Calculated properties

PBEsol gives galena (lead(II) sulfide) a mean atomic volume of 25.7 Å^3/atom. In the lab, it shows a volume of 26.15 Å³/atom (diffraction).

PBEsol predicts that L11 PtCu (R-3m) (+1.6% biaxial strain in the (10-10) plane) has a mean atomic volume of 13.7 Å^3/atom.